Computed values

Q: What does optB88-vdW give for Ta<sub>2</sub>Mo<sub>5</sub> [C2/m, monoclinic]?
A: The mean density of states in a window of roughly ±0.2 eV centred on E<sub>F</sub> is 0.502 states/eV per atom.

Q: What does DFT (LDA) give for YNi<sub>4</sub>SnAl<sub>2</sub> [R-3m, rhombohedral]?
A: The mean density of states in a window of roughly ±0.2 eV centred on E<sub>F</sub> is 0.633 states/eV per atom.

Q: What does DFT (r2SCAN) give for AlB2-type chromium diboride (under biaxial strain of +2% in the (0001) plane)?
A: The mean density of states in a window of roughly ±0.2 eV centred on E<sub>F</sub> is 0.302 states/eV per atom, the avg. Fermi velocity v<sub>F</sub> is 4.432 10⁵ m/s, the spin polarisation near the Fermi level is 59.07 % and the largest atomic spin magnetic moment is 2.045 μB.
When unstrained CrB2 (hexagonal C32 (AlB2-type), P6/mmm) is measured, the ordered moment is 0.5 μB (single crystal, for Cr, neutron scattering).

Task: estimate the DFT (r2SCAN) result for RuNi<sub>4</sub>Al<sub>5</sub> [P4/mmm, tetragonal] (uniaxial [001] strain of +0.75%).
Answer: mean density of states in a window of roughly ±0.2 eV centred on E<sub>F</sub> 0.441 states/eV per atom, strain energy per atom 0.244 meV atom⁻¹ and uniaxial tensile stress (negative in compression) 1.126 GPa

Task: estimate the DFT-PBEsol result for ordered PbTe<sub>0.5</sub>Se<sub>0.5</sub> [P4/mmm, tetragonal] (lattice fixed to that of Ba<sub>2</sub>TeSe).
Answer: mean density of states in a window of roughly ±0.2 eV centred on E<sub>F</sub> 0.607 states/eV per atom and avg. Fermi velocity v<sub>F</sub> 3.524 10⁵ m/s

Task: estimate the DFT (r2SCAN) result for Y<sub>4</sub>CNS<sub>2</sub> [P2/m, monoclinic] (under biaxial strain of +1.6% in the (001) plane).
Answer: mean density of states in a window of roughly ±0.2 eV centred on E<sub>F</sub> 0.212 states/eV per atom, strain energy per atom 7.135 meV atom⁻¹ and half-trace of the in-plane stress tensor (compression negative) 3.811 GPa

Q: What does WC give for La<sub>2</sub>Pt<sub>3</sub>Ag<sub>3</sub> [Amm2, orthorhombic]?
A: The mean density of states in a window of roughly ±0.2 eV centred on E<sub>F</sub> is 0.485 states/eV per atom.

Q: What does optB88-vdW give for ScZrP<sub>2</sub> [R-3m, rhombohedral] ([0001] axis strained by +2.4%, remaining dimensions unchanged)?
A: The mean density of states in a window of roughly ±0.2 eV centred on E<sub>F</sub> is 0.414 states/eV per atom and the avg. Fermi velocity v<sub>F</sub> is 5.808 10⁵ m/s.

Q: What does HISS give for Ta<sub>5</sub>Pt [C2/m, monoclinic]?
A: The mean density of states in a window of roughly ±0.2 eV centred on E<sub>F</sub> is 0.436 states/eV per atom.

Q: What does DFT (r2SCAN) give for Lu<sub>2</sub>BiO<sub>2</sub> [I4/mmm, tetragonal]?
A: The mean density of states in a window of roughly ±0.2 eV centred on E<sub>F</sub> is 0.108 states/eV per atom, the G<sub>VRH</sub> is 37.14 GPa, the Young's modulus (Voigt–Reuss–Hill average) is 96.60 GPa, the elastic stiffness coefficient c<sub>11</sub> is 157.0 GPa, the elastic stiffness coefficient c<sub>12</sub> is 78.98 GPa and the elastic stiffness coefficient c<sub>13</sub> is 34.94 GPa.

Task: estimate the DFT (LDA) result for CoPd [R-3m] (at 10 GPa).
Answer: mean density of states in a window of roughly ±0.2 eV centred on E<sub>F</sub> 1.089 states/eV per atom, avg. Fermi velocity v<sub>F</sub> 3.573 10⁵ m/s, spin polarisation near the Fermi level -72.20 % and largest atomic spin magnetic moment 1.826 μB
In the lab, CoPd (phase not stated) at ambient pressure shows an ordered moment of 1.97 μB (for Co, neutron diffraction).

Task: estimate the DFT-PBEsol result for LuPdSn<sub>2</sub> [P4/nmm, tetragonal].
Answer: mean density of states in a window of roughly ±0.2 eV centred on E<sub>F</sub> 0.513 states/eV per atom